Computed values

According to DFT-r2SCAN, Pd3Se4 [C2/m, monoclinic] has an atomic volume of 20 A^3/atom.
At the DFT-HSE06 level, La2Hf2O7 pyrochlore shows an atomic volume of 14 A^3/atom.
According to DFT-r2SCAN, YIr2O6 [P-31m, trigonal] has an atomic volume of 12 A^3/atom.
According to DFT-r2SCAN, Cr2TiSe4 [C2/m] has an atomic volume of 20 A^3/atom.
At the r2SCAN+U level, Li4CuNi3(PO4)4 [Pm] shows an atomic volume of 10 A^3/atom.
According to DFT-r2SCAN, ZnTe has an atomic volume of 29 A^3/atom. When ZnTe (F-43m) is measured, the volume is 28.22 Å³/atom (diffraction).
According to DFT-r2SCAN, Zr4BN3 [Pm-3m, cubic] has an atomic volume of 13 A^3/atom.
At the HSEsol level, InGeTe [R-3m, rhombohedral] shows an atomic volume of 31 A^3/atom.
At the r2SCAN+rVV10 level, ordered Sn0.25Ge0.75Te [R3m, rhombohedral] shows an atomic volume of 29 A^3/atom.
At the DFT-r2SCAN level, Hf8RuTe6 [Pmmn, orthorhombic] shows an atomic volume of 25 A^3/atom.
According to DFT-r2SCAN, Zr2Ta2C3 [C2/m, monoclinic] has an atomic volume of 14 A^3/atom.
At the HSEsol level, ordered NaIn0.5Al0.5Te2 [I-42m, tetragonal] shows an atomic volume of 29 A^3/atom.